Computed values

Compound & Space group & System & experimental value & Functional & Remark & Result \\
\hline
Al$_5$P$_2$Sb$_3$ & I$\bar{4}$m2 & Va$_\text{Al}^{×}$ center (site 2 of 3), 50-atom cell, from the pure elements & - & DFT-HSE06 & doubtful: it includes the strain energy of another functional's geometry & defect formation enthalpy ΔH$_f$ 2.79 eV \\
TiZnIn$_2$ & P4/mmm & Au$_\text{Zn}$ center, 1 in 8 & - & DFT-PBEsol & - & DOS within ~0.4 eV of E$_F$ 0.400 states/eV per atom \\
Hf$_3$ZrS$_7$Se & P3m1 & Sn$_\text{Hf}$ center (site 2 of 3), 1 in 12 & - & HSE06+D3(BJ) & - & computed widest DOS gap near the Fermi level E$_F$ 0.422 eV; computed gap between the highest occupied and lowest unoccupied levels 0.422 eV \\
CsRbI$_2$Cl$_{12}$ & R$\bar{3}$m & - & - & AM05 & - & V/N 32.8 Å³/atom \\
BaMgGe & P4/nmm & - & - & HSE12 & - & DOS within ~0.4 eV of E$_F$ 0.067 states/eV per atom \\
InBiO4 & Cmmm & (010) surface, 10.6 Å film & - & DFT-PBEsol & - & surface energy σ 0.56 J/m² \\
SnGeSe$_4$ & P$\bar{4}$2c & Va$_\text{Se}^{×}$ center, 24-atom cell & - & DFT-HSE06 & - & mean outward displacement of first-shell atoms from the defect site -0.350 Å; greatest distance moved by any host atom 0.572 Å \\
MoRh3Zn2 & P4/mmm & - & - & HSEsol & - & computed band gap 0.00 eV \\
(11$\bar{2}$0)-oriented ScAgSn surface & P$\bar{6}$m2 & 4.7 Å film & - & WC & - & DOS within ~0.2 eV of E$_F$ 1.088 states/eV per atom \\
BaGe$_7$P$_{12}$ & R$\bar{3}$ & Pb$_\text{Ge}$ center (6-fold site), 14.3% Pb & - & DFT-HSE06 & - & lattice constant a 12.90 Å; unit cell dimension c 9.363 Å; mean dopant–neighbour distance over the 6 closest atoms 2.764 Å; ΔV$_{atom}$/V$_{atom}$ 3.595 % \\
ZnCdHgO$_3$ & C2/m & - & - & MACE-MPA-0 (machine-learned potential) & - & E$_f$ -0.98 eV atom⁻¹ \\
Zn$_3$CoTe$_4$O$_{12}$ & P$\bar{1}$ & - & - & MACE-MPA-0 (machine-learned potential) & - & isotropic aggregate V$_S$ 2.384 km s⁻¹; Θ$_D$ (elastic) 341.7 K \\
delafossite CuInO2 & R-3m & Ti substituting for Cu, 1 in 7 & - & SOGGA & doubtful: the moment doesn't fit the electron count, so bands are partly filled on this k-mesh & net spin magnetisation per cell 1.89 μB; maximum spin magnetic moment on a single atom 1.133 μB \\
β-PtO$_2$ & - & - & - & DFT-PBEsol & - & V/N 10.6 Å³/atom \\
(101)-oriented Sc$_4$ZrAg$_5$ surface & P4/mmm & 9.9 Å film & - & r²SCAN+SOC & - & E$_{vac}$ − E$_F$ 3.55 eV \\
Cs2GeCl4Br2 & I4/mmm & (100) surface, 11.1 Å film & - & AM05 & - & electron affinity 4.79 eV \\
tetragonal Mn2YSi2 & I4/mmm, #139 & - & - & HSE12 & - & total magnetic moment per atom 1.41 μ_B/atom \\
Mg2CdS2Se & Cmc21 & (010) surface, 10.7 Å film & - & DFT-r2SCAN & - & surface energy σ 0.53 J/m² \\
W$_2$Si & I4/mcm & - & - & DFT-HSE06 & - & DOS within ~0.4 eV of E$_F$ 0.460 states/eV per atom \\
In$_6$GaP$_3$As$_4$ & R3m & Si$_\text{As}$ center (site 4 of 4), 1 in 16 & - & MACE-MPA-0 (machine-learned potential) & - & energy of substitution 1.27 eV \\
Al$_4$CO$_4$ & Cmc2$_1$ & - & formation enthalpy -2303 kJ/mol (powder, 298.15 K, vapour pressure measurements) & WC & doubtful: it includes the strain energy of another functional's geometry & E$_f$ -2.28 eV atom⁻¹ \\
Sr$_2$SI$_2$ & C2/m & - & - & r²SCAN+D3(BJ) & - & elastic stiffness c33 24.75 GPa; elastic stiffness c44 6.23 GPa \\
W$_5$AlN$_6$ & P3m1 & Va$_\text{Al}^{×}$ center, 48-atom cell & - & DFT-PBEsol & - & DOS within ~0.4 eV of E$_F$ 0.542 states/eV per atom \\
PtCu6 & I4/mmm & neutral Pt vacancy, 35-atom cell, Pt-rich & - & DFT-PBEsol & - & defect formation enthalpy ΔH$_f$ 1.64 eV \\